Computed values

1. tetragonal Fe2CoNi intermetallic in #119: DFT (PBEsol) heat of formation 0.01 eV atom⁻¹
2. cubic Ni2AuSn intermetallic in #225, (110) face, film 8.6 angstroms in thickness: DFT (PBEsol) calculated band gap 0.00 eV
3. hexagonal AgAl intermetallic in #187, +0.8% biaxial strain in the (0001) plane: DFT (PBEsol) unit cell dimension a 2.955 Å, unit-cell parameter c 4.326 Å
4. orthorhombic HfZr2N3 (hafnium zirconium nitride) in #71, (001) face, film 14.6 angstroms in thickness: DFT (PBE) avg. NN distance r_NN 2.226 Å, separation of the film's two opposite outermost atomic planes 12.74 Å, shortest nearest-neighbor distance 2.156 Å
5. HfZr3 in P-6m2, (11-20) surface, 9.5 Å film: DFT (PBEsol) (remark: doubtful) density of states N(E) averaged over approximately E_F ± 0.2 eV 0.970 states/eV per atom
6. rhombohedral Zn2STe in #160, selenium-on-sulfur substitution, 1-in-7 replacement: DFT (PBE) ΔE_sub 0.02 eV
7. hexagonal WMoS4 (tungsten molybdenum sulfide) in #187, neutral vacant sulfur site (next to 3 W), calculated in a cell of 24 atoms: vdW-DF-C09 calculated largest eigenvalue gap in the neighborhood of the Fermi level 0.393 eV, calculated energy gap between occupied and unoccupied states 0.393 eV [measured: undoped WMoS4 (alloy, P63/mmc): band gap = 1.4 eV (photoluminescence at ambient conditions)]
8. Zr2CN in P4/mmm, (110) surface, 11.6 Å film: RPBE (remark: doubtful: it includes the strain energy of another functional's geometry) surface energy γ 1.25 J/m^2
9. orthorhombic TiTaSi4 (titanium tantalum silicide) in #22: PET-OMAD-S (machine-learned potential) mean atomic volume 14.1 Å³ per atom
10. trigonal HfSnS4 (hafnium tin sulfide) in #164, vanadium-on-tin substitution, 1-in-4 replacement: r2SCAN+D3(BJ) ΔE_sub -0.57 eV
11. B1 CaTe, (110) face, film 11.1 angstroms in thickness: DFT-LDA surface energy γ 0.85 J/m^2
12. orthorhombic YPb2VO6 (yttrium lead vanadium oxide) in #38: vdW-DF (remark: doubtful: it includes the strain energy of another functional's geometry) heat of formation -2.40 eV atom⁻¹
13. CuAu-type InGaAs2, silicon-on-gallium substitution, 1-in-8 replacement: DFT (r2SCAN) calculated largest eigenvalue gap in the neighborhood of the Fermi level 0.203 eV, calculated energy gap between occupied and unoccupied states 0.000 eV [measured: Ga0.5In0.5As (alloy, F-43m): band gap = 0.72 eV (polycrystal, 300 K, direct, n = 5e16 to 2.5e18 cm-3, photoconductivity)]
14. orthorhombic Ge4Si in #74, neutral silicon-on-germanium antisite defect (site 4 of 4), Si-rich case, periodic cell with 30 atoms: DFT (PBEsol) E_form 0.03 eV
15. trigonal Cd3SSeTe in #156, iodine-on-tellurium substitution, 1-in-4 replacement: SevenNet-0 (machine-learned potential) ΔE_sub -0.33 eV
16. VSi2, (0001) film, about 8 Å thick: DFT (PBE) (remark: doubtful) density of states N(E) averaged over approximately E_F ± 0.2 eV 0.998 states/eV per atom
17. orthorhombic Co3NiSi8 (cobalt nickel silicide) in #47, neutral vacant cobalt site (site 1 of 2), 24-atom supercell, elemental reference states: DFT (PBE) E_form 2.52 eV
18. tetragonal Pb2MoWO8 (lead molybdenum tungsten oxide) in #82: hybrid DFT (HSE06) (remark: doubtful: it includes the strain energy of another functional's geometry) ΔE_mix vs. I41/a PbWO4 and I41/a PbMoO4 0.205 meV/atom
19. Re4As6S3 in R3m, Nb substituting for Re (next to 3 As, 3 Re and 3 S), 1 in 8: DFT (PBEsol) density of states N(E) averaged over approximately E_F ± 0.4 eV 0.278 states/eV per atom
20. trigonal MgCdS2 (magnesium cadmium sulfide) in #156, arsenic-on-sulfur substitution (next to 3 Cd and 1 Mg), 1-in-18 replacement: DFT (PBE) total magnetization of the cell 1 μB, maximum spin magnetic moment on a single atom 0.263 μB
21. YSe in I4/mmm, neutral Y vacancy, under -2% of biaxial strain in the (001) plane, 32-atom cell: DFT (PBEsol) mean radial displacement of the defect's first coordination shell (positive outward) -0.086 Å, largest atomic shift in the host crystal 0.101 Å
22. cubic SrTiO3 in Pm-3m: RPBE calculated band gap 1.77 eV [measured: band gap = 3.2 eV (powder, photoelectrochemical photocurrent spectrum)]
23. orthorhombic SnSiO4 in #20, neutral vacant silicon site, 24-atom supercell, elemental reference states: DFT (r2SCAN) E_form 14.57 eV
24. Sb2Te3 in Pnma, sheet, 2 layers: HSE06@PBE E_vac − E_VBM 4.73 eV